{"formula": "AlBO4Zn", "sg": "I-4", "xc": "HSE06", "remark": "doubtful", "hole effective mass (harmonic mean over directions) [m_0]": 3.335}
{"formula": "Ra2S3Sr", "sg": "Immm", "xc": "r2SCAN", "remark": "doubtful", "electron effective mass [m_0]": 0.45}
{"formula": "ordered Mg0.75Cd0.25O", "sg": "Pmmm", "case": "+1.5% [100] uniaxial strain", "xc": "DD-RSH-CAM", "theoretical lowest direct bandgap [eV]": 5.964}
{"formula": "Al2NP", "sg": "Pmc2_1", "xc": "PBEsol", "bulk modulus K [GPa]": 128}
{"formula": "O6STe", "sg": "R-3", "xc": "PBEsol", "bulk modulus K [GPa]": 137}
{"formula": "Ru2Cu2Co", "sg": "Immm", "case": "on the lattice of Ru2Rh2Co", "xc": "PBEsol", "near-Fermi-level density of states (DOS, window half-width ≈ 0.2 eV) [states/eV per atom]": 1.227, "spin polarisation in the vicinity of the Fermi level [%]": -12.35, "largest local spin magnetic moment μ_spin [Bohr magnetons]": 1.007}
{"formula": "Ag", "case": "-1% [110] uniaxial strain", "experiment": "unstrained Ag (Fm-3m): plasma energy = 8.81 eV", "xc": "TPSS", "near-Fermi-level density of states (DOS, window half-width ≈ 0.2 eV) [states/eV per atom]": 0.267, "avg. Fermi velocity v_F [10⁵ m/s]": 14.13, "Drude ħω_p (rms average over x, y and z) [eV]": 9.127, "⟨ρλ⟩ (orientational average) [10⁻¹⁶ Ω m²]": 8.498}
{"formula": "PdPt3Si2", "sg": "C222", "xc": "r2SCAN", "lowest zone-centre optic mode frequency (negative when imaginary) [cm^-1]": 90.11}
{"formula": "NiTa", "sg": "P4/nmm", "xc": "SevenNet-l3i5 (machine-learned potential)", "heat of formation [eV atom⁻¹]": -0.2}
{"formula": "BaCaSr2Au8", "sg": "C2/m", "xc": "PET-OMat-S (machine-learned potential)", "Hill shear modulus [GPa]": 12.39, "Young's modulus E in the Hill approximation [GPa]": 34.01, "max. Γ phonon freq. (computed cell) [cm^-1]": 135.8, "Poisson's ratio (Voigt–Reuss–Hill average)": 0.372, "longitudinal sound speed in the polycrystalline material [km/s]": 2.454, "aggregate shear-wave velocity V_S [km/s]": 1.107}
{"formula": "Ba2ScSr", "sg": "P4mm", "xc": "r²SCAN+SOC", "remark": "doubtful", "avg. Fermi velocity v_F [10⁵ m/s]": 1.967}
{"formula": "NiPSe3", "sg": "C2/m", "experiment": "optical gap = 1.2 eV", "xc": "HSE12s", "remark": "not the ground state", "theoretical bandgap [eV]": 2.0}
{"formula": "CoFI", "sg": "P21/m", "xc": "r2SCAN", "largest local spin magnetic moment μ_spin [Bohr magnetons]": 2.551}
{"formula": "CoSi", "sg": "Pnma", "case": "+1% [010] uniaxial strain", "xc": "r2SCAN", "near-Fermi-level density of states (DOS, window half-width ≈ 0.2 eV) [states/eV per atom]": 0.497}
{"formula": "Ba2BeN2", "sg": "I4/mmm", "case": "+1.5% [100] uniaxial strain", "xc": "mBEEF", "cell volume per atom [Å^3/atom]": 21}
{"formula": "ScInSe2O6F2", "sg": "Pm", "xc": "r²SCAN+D3(BJ)-ATM", "hole effective mass (harmonic mean over directions) [m_0]": 1.848}
{"formula": "Ba2O6SbTl", "sg": "I4/m", "xc": "r2SCAN", "heat of formation [eV atom⁻¹]": -2.1}
{"formula": "La2O6SnSr", "sg": "R-3", "case": "-1.5% [11-20] uniaxial strain", "xc": "HSE06", "theoretical bandgap [eV]": 5.4}
{"formula": "AlLaO8Ta2", "sg": "Cmmm", "xc": "r²SCAN+rVV10", "hole effective mass (harmonic mean over directions) [m_0]": 2.794}
{"formula": "AgSSeY", "sg": "R-3m", "xc": "r2SCAN", "lowest zone-centre optic mode frequency (negative when imaginary) [cm^-1]": 50.53, "direction-averaged optical dielectric constant": 7.375, "n_avg (long-wavelength limit, mean over directions)": 2.716, "Δn (n_e − n_o)": 0.037}
{"formula": "2H-CuAlO2", "sg": "P63/mmc", "case": "-3.6% biaxial strain in the (11-20) plane", "experiment": "unstrained CuAlO2 (P63/mmc): volume = 9.99 Å³/atom (diffraction)", "xc": "WC", "cell volume per atom [Å^3/atom]": 10}
{"formula": "BeCd4SeTe4", "sg": "Imm2", "xc": "LDA", "hole effective mass (harmonic mean over directions) [m_0]": 0.147}
{"formula": "GaIn3N5Y", "sg": "R3m", "xc": "PBEsol", "C33 [GPa]": 256.3, "C44 [GPa]": 18.72, "Poisson's ratio (Voigt–Reuss–Hill average)": 0.372, "longitudinal sound speed in the polycrystalline material [km/s]": 5.422, "aggregate shear-wave velocity V_S [km/s]": 2.449, "θ_D^el [K]": 332.5}
{"formula": "Hg2SiSe4", "sg": "I-4", "xc": "HSE06", "theoretical bandgap [eV]": 1.6}
{"formula": "C3Si2Ti", "sg": "P3m1", "case": "biaxial ε_∥ = -0.5%, (10-10) plane", "xc": "PBEsol", "cell volume per atom [Å^3/atom]": 11}
{"formula": "OsAlCl6", "sg": "R-3m", "xc": "HSE12", "remark": "not the ground state", "theoretical bandgap [eV]": 1.4}
{"formula": "Cu4MgP2", "sg": "P4_2/mnm", "xc": "PET-OMAD-S (machine-learned potential)", "heat of formation [eV atom⁻¹]": -0.3}
{"formula": "half-Heusler GePtTi", "case": "uniaxial [001] strain of +2%, laterally clamped", "xc": "GLLB-SC", "theoretical lowest direct bandgap [eV]": 2.229}
{"formula": "O8Sn3Zn2", "sg": "C2/m", "xc": "r²SCAN+D3(BJ)", "heat of formation [eV atom⁻¹]": -1.7}
{"formula": "Au5Pd3Pt4", "sg": "Cm", "xc": "HSE06", "theoretical bandgap [eV]": 0.0}
{"formula": "In3Al2As2P3", "sg": "Imm2", "xc": "PBEsol", "cell volume per atom [Å^3/atom]": 24}
{"formula": "IrPS", "sg": "P2_13", "xc": "GW (G₀W₀@HSE06)", "theoretical lowest direct bandgap [eV]": 3.333}